First-principles data

β-UCdO4; HISS; calculated E_g: 4.75 eV
Pb3Cd2Se5 [#166], uniaxial strain ∥ [11-20]: +2%; HSE06; calculated E_g: 0.85 eV
Ca2LaBiO6 [#12]; r2SCANh; calculated E_g: 2.83 eV
Ti2MnFeIr2Al2 [#115], constrained to the Hf2MnFeIr2Al2 lattice; PBEsol; calculated E_g: 0.00 eV
PdNi3Au3In5 [#156]; PBEsol; calculated E_g: 0.00 eV
TiSn2NbSe3S5 [#6]; rev-vdW-DF2; calculated E_g: 0.00 eV
C8H6F3NO [#2], pressurized to 3 GPa; B3PW91; calculated E_g: 4.55 eV
Co6ZnGe [#123], ferromagnetic; rev-vdW-DF2; calculated E_g: 0.00 eV
Zn2In2GaGe [#1], +1.6% biaxial (001) strain at constant perpendicular cell length; HISS+SOC; calculated E_g: 0.00 eV
Co2IrNi3Ga2 [P-4m2]; r2SCAN+rVV10; calculated E_g: 0.00 eV
Ag8In3Au [R3m]; HSE06; calculated E_g: 0.00 eV
TaAsSe [#129]; mBEEF; calculated E_g: 0.00 eV
Cd4SSe2Te [#25], pressurized to 2 GPa; HSE06@PBE; calculated E_g: 1.16 eV
BNH5Cl [#36]; HSE06+D3; calculated E_g: 7.13 eV
Ba2Mg2AsSbF2 [P4mm]; PBEsol; calculated E_g: 1.09 eV
lanthanum diselenide (LaSe2) [#129]; PBEsol+SOC; calculated E_g: 0.00 eV [measured: LaSe2 (P21/c): band gap 1.06 eV (film, optical transmission)]